r²SCAN+SOC predicts that Al₄NP₂Sb (P-4m2) (+1.6% equibiaxial strain in (110)) has a V/N of 19.5 Å³/atom.

HSE06 predicts that In2WO6 (P-31m) has a V/N of 11.7 Å³/atom.

r2SCAN predicts that Al4P3As (P3m1) has a V/N of 21.1 Å³/atom.

vdW-DF-cx gives ordered Sr₀.₂₅Ca₀.₇₅Sb₂ (Cm) a V/N of 29.0 Å³/atom.

Measurements on GdVO4 (I41/amd) find a volume of 13.86 Å³/atom (293 K, diffraction). SevenNet-0 (machine-learned potential) predicts that scheelite GdVO₄ has a V/N of 12.6 Å³/atom.

revTPSS gives the silver cadmium iridium hydride AgCdIrH₆ (F-43m) a V/N of 9.0 Å³/atom.

SG4 gives BaSrPCl (R3m) a V/N of 31.6 Å³/atom.

PET-OMat-S (machine-learned potential) predicts that delafossite PdCoO2 (R-3m) (+0.8% biaxial strain in the (10-10) plane) has a V/N of 10.6 Å³/atom.

MACE-MPA-0 (machine-learned potential) gives CaCdOSe (P6₃mc) a V/N of 21.4 Å³/atom.

r2SCAN predicts that inverse perovskite Sr₃NSb has a V/N of 28.0 Å³/atom.

PET-OMat-S (machine-learned potential) predicts that Mg₂OS (Pmmn) (+1.6% equibiaxial strain in (001)) has a V/N of 14.5 Å³/atom.

When unstrained Se (P3121) is measured, the volume is 26.10 Å³/atom (diffraction). HSE06+D3 predicts that trigonal Se (P3₁21) (uniaxial strain ∥ [1-100]: +1.5%) has a V/N of 29.8 Å³/atom.

PET-MAD-S 1.6 (machine-learned potential) predicts that the zirconium titanium molybdenum carbide Zr₂Ti₃MoC₆ (P4/mmm) has a V/N of 11.2 Å³/atom.

PBEsol predicts that Co4N (Pm-3m) (-1% uniaxial strain along [111]) has a V/N of 9.9 Å³/atom.

Experiment gives HgCl2 (Pnma) a volume of 27.37 Å³/atom (diffraction). LDA gives the mercury chloride HgCl₂ (P3m1) a V/N of 23.9 Å³/atom.

HSE06 gives ZnSnBi₂ intermetallic (I-42d) a V/N of 34.8 Å³/atom.

HISS predicts that ordered Sn₀.₂Ge₀.₄Si₀.₄ (R3m) has a V/N of 23.5 Å³/atom.

SevenNet-0 (machine-learned potential) predicts that IrAsTe (Pmn21) has a V/N of 21.2 Å³/atom.

r2SCAN gives Pb₃GeSe₄ (R-3m) a V/N of 27.6 Å³/atom.

r2SCAN gives Al₃In₂P₄Sb (P1) a V/N of 24.0 Å³/atom.

PET-OMat-S (machine-learned potential) predicts that the strontium gold indium germanide SrAuIn₂Ge (I4mm) (uniaxial strain ∥ [110]: +0.5%) has a V/N of 25.4 Å³/atom.

PBEsol predicts that NbMoW₂ intermetallic (P4/mmm) has a V/N of 16.0 Å³/atom.

rev-vdW-DF2 predicts that Hf2Nb2In (I4/mmm) has a V/N of 20.3 Å³/atom.

PBEsol gives the beryllium silver titanium oxide BeAg₂TiO₄ (I-42m) a V/N of 11.8 Å³/atom.

optB88-vdW predicts that the zirconium gallium carbide Zr₂GaC (C2/m) has a V/N of 17.0 Å³/atom.

r2SCAN gives GdYIr₃Ga intermetallic (R3m) a V/N of 17.9 Å³/atom.

r²SCAN+SOC gives HfCu₂ intermetallic (P6/mmm) (+0.75% equibiaxial strain in (0001)) a V/N of 14.9 Å³/atom.

MACE-MPA-0 (machine-learned potential) gives PtRhCu₂ intermetallic (Fm-3m) a V/N of 13.5 Å³/atom.

PBEsol predicts that the copper titanium germanide CuTiGe (I4/mmm) has a V/N of 14.2 Å³/atom.

optB86b-vdW gives the actinium scandium fluoride AcScF₆ (R-3m) (under an applied pressure of 8 GPa) a V/N of 12.8 Å³/atom.

PBEsol gives ordered Sn₀.₃₇₅Si₀.₃₇₅Ge₀.₂₅ (Cm) a V/N of 25.8 Å³/atom.

Measurements on unstrained LaGaO3 (R-3c) find a volume of 11.91 Å³/atom (diffraction). PBEsol predicts that rhombohedral perovskite LaGaO₃ (+2.4% equibiaxial strain in (0001)) has a V/N of 12.1 Å³/atom.